Computed values

[MACE-MPA-0 (machine-learned potential)] Y1 Zn6 Zr1 [P6̄m2] (remark: without LO-TO splitting): highest-frequency Γ mode without LO–TO splitting = 186 cm⁻¹
[r2SCAN+D3(BJ)] Hf2ZrS2Se4 [C2/m] (remark: without LO-TO splitting): highest-frequency Γ mode without LO–TO splitting = 310 cm⁻¹
[HSE06] C2 Hf4 P1 Sb1 [P6̄m2] (remark: without LO-TO splitting): highest-frequency Γ mode without LO–TO splitting = 555 cm⁻¹
[r2SCAN] Ag2 Be1 Se1 Sn1 Te3 [P1] (remark: without LO-TO splitting): highest-frequency Γ mode without LO–TO splitting = 452 cm⁻¹
[HSE06] Ni5 Sn1 [Cmmm] (remark: without LO-TO splitting): highest-frequency Γ mode without LO–TO splitting = 262 cm⁻¹
[r2SCAN] Al3 Bi3 Cd2 Te3 Zn1 [Cm] (remark: without LO-TO splitting): highest-frequency Γ mode without LO–TO splitting = 297 cm⁻¹
[SevenNet-0 (machine-learned potential)] Ir1 Mo2 Pd5 [Amm2] (remark: without LO-TO splitting): highest-frequency Γ mode without LO–TO splitting = 201 cm⁻¹
[HSE06+D3(BJ)] F1 O1 P1 [P2₁] (remark: without LO-TO splitting): highest-frequency Γ mode without LO–TO splitting = 971 cm⁻¹
[SevenNet-0 (machine-learned potential)] Cd1 In4 P4 Se1 [R3m], +2.4% shear strain between [1-100] and [11-20] (remark: without LO-TO splitting): highest-frequency Γ mode without LO–TO splitting = 318 cm⁻¹
[HSE06] Hf2 In1 V1 [P4/mmm] (remark: without LO-TO splitting): highest-frequency Γ mode without LO–TO splitting = 216 cm⁻¹
[PBEsol] Co1 Ni3 Sc6 Zn2 [I4mm], +1.6% biaxial strain in the (001) plane, other dimensions held (remark: without LO-TO splitting): highest-frequency Γ mode without LO–TO splitting = 270 cm⁻¹
[PET-OMat-S (machine-learned potential)] O5 Sr1 Te1 Zn1 [C2/c] (remark: without LO-TO splitting): highest-frequency Γ mode without LO–TO splitting = 727 cm⁻¹
[PBEsol] KLaPbF6 [P3] (remark: without LO-TO splitting): highest-frequency Γ mode without LO–TO splitting = 392 cm⁻¹
[SevenNet-0 (machine-learned potential)] Au1 V5 [Cmmm] (remark: without LO-TO splitting): highest-frequency Γ mode without LO–TO splitting = 257 cm⁻¹
[PBEsol] Ba1 Ca2 S3 [P3̄m1] (remark: without LO-TO splitting): highest-frequency Γ mode without LO–TO splitting = 299 cm⁻¹
[BLYP] cubic perovskite CsMgCl₃, at 1 GPa (remark: without LO-TO splitting): highest-frequency Γ mode without LO–TO splitting = 200 cm⁻¹
[SevenNet-0+D3(BJ) (machine-learned potential)] As1 Ga1 In2 Sb2 [P3m1], +0.75% biaxial strain in the (0001) plane (remark: without LO-TO splitting): highest-frequency Γ mode without LO–TO splitting = 200 cm⁻¹
[PBEsol] Ca2CuO3 [Immm], -2% biaxial strain in the (100) plane (remark: without LO-TO splitting): highest-frequency Γ mode without LO–TO splitting = 732 cm⁻¹; vs lab value: unstrained Ca2CuO3 (Immm): highest zone-centre phonon = 670 cm⁻¹ (powder, FTIR transmission)
[SevenNet-0+D3(BJ) (machine-learned potential)] Cd1 Ge1 O6 Zn3 [R3m] (remark: without LO-TO splitting): highest-frequency Γ mode without LO–TO splitting = 618 cm⁻¹
[GFN1-xTB (tight binding)] Ge1 Si4 Sn1 [I4̄m2] (remark: without LO-TO splitting): highest-frequency Γ mode without LO–TO splitting = 455 cm⁻¹
[PET-MAD-S 1.6 (machine-learned potential)] Pd2 Sn1 Ti1 [I4/mmm] (remark: without LO-TO splitting): highest-frequency Γ mode without LO–TO splitting = 202 cm⁻¹
[HSE06+D3] Br2 Cl1 I1 [C2/m] (remark: without LO-TO splitting): highest-frequency Γ mode without LO–TO splitting = 279 cm⁻¹
[r2SCAN+rVV10] Ta2WSnSe8 [P3m1] (remark: without LO-TO splitting): highest-frequency Γ mode without LO–TO splitting = 285 cm⁻¹
[r2SCAN+D3(BJ)] Li1 S8 [P1̄], at 1.5 GPa (remark: without LO-TO splitting): highest-frequency Γ mode without LO–TO splitting = 721 cm⁻¹